Calculated properties

Au2N3I in R-3m, no. 166 by DFT (PBEsol) => V/N 16.5 Å³/atom
TiNbTa2Si8 in C222, -1.2% biaxial strain in the (010) plane by DFT (PBE) => calculated energy band gap 0.00 eV
Ta2O5 (ditantalum pentoxide) in I4/mmm, no. 139, at 2.5 GPa by r²SCAN+rVV10 => calculated energy band gap 2.14 eV; vs measured: Ta2O5 (orthorhombic) at ambient pressure: band gap = 4.1 eV
La2CuAl intermetallic in P4/mmm, no. 123 by PET-OMAD-S (machine-learned potential) (remark: doubtful: it relaxed to a cell whose proportions differ from the given one's by over 8%) => bulk modulus B_0 57 GPa
HfGe4SiN8 in R3m, +1.6% biaxial strain in the (10-10) plane by DFT (PBEsol) => V/N 10.5 Å³/atom
D023 hafnium trialuminide by DFT (PBE) => V/N 17.2 Å³/atom
InGa7PAs7 in Cm, no. 8 by PBE+D3(BJ) (remark: doubtful: the gap is so narrow that the bands may be crossed or inverted) => calculated direct gap E_g,dir 0.079 eV
GeSi2O6 in C222, no. 21, +1.6% biaxial strain in the (001) plane, other dimensions held by DFT (PBE) (remark: doubtful: it includes the strain energy of another functional's geometry) => E_strain -7.851 meV per atom
AlCu intermetallic in P-6m2, no. 187 by DFT-LDA => unit-cell parameter a 2.731 angstrom, unit cell dimension c 3.989 angstrom, density ρ 5.835 g/cm3, average nearest-neighbor distance ⟨d_NN⟩ 2.542 angstrom, shortest Al nearest-neighbour distance 2.542 angstrom, longest Al bond length in the first coordination shell 2.731 angstrom; vs measured: AlCu (body-centered orthorhombic): density = 5.13 g/cm³
ordered Ga0.125Al0.875P in Pm, no. 6, +1% uniaxial strain along [010] by r2SCAN meta-GGA => hole conductivity effective mass (directional harmonic mean) 0.453 m₀, E_strain 0.874 meV per atom, uniaxial tensile stress (negative in compression) 1.359 GPa
titanium tin sulfide TiSnS4 in P3m1, no. 156, -0.75% uniaxial strain along [11-20] by vdW-DF-C09 => hole conductivity effective mass (directional harmonic mean) 0.224 m₀
tungsten titanium chromium nitride WTi2CrN4 in P-3m1, no. 164 by SevenNet-0 (machine-learned potential) (remark: not the ground state) => formation energy from the elements -0.98 eV per atom
Cd3ZnTe4 in P-43m by HSE06@PBE => calculated energy band gap 1.58 eV
tetragonal tin difluoride by HSE06@PBE => calculated direct gap E_g,dir 4.724 eV
rutile niobium(IV) oxide by DFT (PBE) => V/N 12.0 Å³/atom; vs measured: NbO2 (I41/a): volume = 11.72 Å³/atom (diffraction)
antiperovskite Sr3SnO in Pm-3m, -3% uniaxial strain along [110] by PBE+D2 => E_strain 9.420 meV per atom, uniaxial tensile stress (negative in compression) -4.024 GPa